DFT results

Cs2RbSn3Br9 (P-3m1) by revPBE → calculated VBM–CBM gap 0.71 eV
HfZrSn₂O₈ (Pmm2, no. 25) by PBE0@PBE → calculated VBM–CBM gap 5.46 eV
Hf₄AuCu(100) surface (C2/m, no. 12), thickness t = 5.7 Å by revPBE → calculated VBM–CBM gap 0.00 eV
cubic indium(III) phosphide(110) surface (F4̄3m, no. 216), thickness t = 12.6 Å by PBE0@PBE → calculated VBM–CBM gap 2.26 eV; vs experiment: bulk InP (zincblende, F-43m): band gap 1.29 eV (300 K)
C11b Hf₂Cu by revPBE → calculated VBM–CBM gap 0.00 eV
wurtzite magnesium telluride(112̄0) surface, thickness t = 20.5 Å by HSE06@PBE → calculated VBM–CBM gap 3.37 eV; vs experiment: bulk MgTe (β, wurtzite, P63mc): band gap 3.49 eV (direct)
Ga₂SeS (P3m1, no. 156), 2D sheet, 2L by HSE06@PBE → calculated VBM–CBM gap 2.46 eV
lanthanum yttrium oxide(112̄0) surface (P3m1, no. 156), thickness t = 3.8 Å by HSE06@PBE → calculated VBM–CBM gap 4.29 eV
LaOBiS2 (P4/nmm), sheet, 2 layers by DFT-LDA → calculated VBM–CBM gap 0.59 eV; vs experiment: bulk LaOBiS2 (tetragonal layered, CeOBiS2 type, P4/nmm): band gap 1.0 eV (powder, diffuse reflectance)
C14 Laves phase Mg₂Cu₃Si by DFT (PBEsol) → calculated VBM–CBM gap 0.00 eV
CdZn₄S₅(100) surface (I4̄m2, no. 119), thickness t = 7.8 Å by DFT (PBE) → calculated VBM–CBM gap 2.04 eV; vs experiment: CdZn4S5 (alloy, F-43m): band gap 3.25 eV (film, 190 nm, optical absorption)
BiSbSe₂Te (P2/m, no. 10), 2D sheet, 1 layer thick by HSE06@PBE → calculated VBM–CBM gap 1.38 eV; vs experiment: bulk BiSbSe2Te (alloy, R-3m): band gap 0.16 eV (300 K, onset of infrared transmittance)
Ge₂SiC₃ (Cm, no. 8) by DFT (PBE) (remark: doubtful: the gap is so narrow that the bands may be crossed or inverted) → calculated VBM–CBM gap 0.05 eV
hafnium titanate (I4̄m2, no. 119) by DFT (PBE) → calculated VBM–CBM gap 2.22 eV; vs experiment: HfTiO4 (orthorhombic, Pbcn): optical gap 3.42 eV (film, annealed, indirect allowed transition, XPS Hf:Ti 0.38:0.62, optical absorption)
distrontium cuprate(001) surface (Immm, no. 71), thickness t = 6.3 Å by DFT (PBE) → calculated VBM–CBM gap 0.00 eV; vs experiment: bulk Sr2CuO3 (single-chain cuprate, Immm): band gap 1.5 eV
RbLaCl4 (R-3m), (11-20) surface, 7.6 Å film by PBE0@PBE (remark: doubtful) → calculated VBM–CBM gap 8.37 eV
magnesium metagermanate ilmenite by HSEsol → calculated VBM–CBM gap 5.66 eV; vs experiment: MgGeO3 (Pbca): optical gap 5.68 eV (polycrystal, 295 K, diffuse reflectance)
Zr₃Pd₄Si₂ (P6̄2m, no. 189) by DFT (PBEsol) → calculated VBM–CBM gap 0.00 eV
Zr₃TiO₈ (I4̄2m, no. 121) by PBE0 → calculated VBM–CBM gap 5.86 eV
2H-tungsten disulphide (P6₃/mmc, no. 194), 2D sheet, 4L by HSE06@PBE → calculated VBM–CBM gap 1.64 eV; vs experiment: WS2 (single layer 1H, P63/mmc): band gap 2.4 eV (monolayer, film)
OsPtO₄(010) surface (Cmmm, no. 65), thickness t = 12.9 Å by AM05 → calculated VBM–CBM gap 0.00 eV
Tl₂Ti₂AsPSe₁₀ (Cm, no. 8), 2D sheet, 1 layer thick by r²SCAN+rVV10 → calculated VBM–CBM gap 1.15 eV
W3Ag (Cmmm) by DFT (PBE) → calculated VBM–CBM gap 0.00 eV
Pt₂Ni₃(100) surface (C2/m, no. 12), thickness t = 3.7 Å by DFT (PBE) → calculated VBM–CBM gap 0.00 eV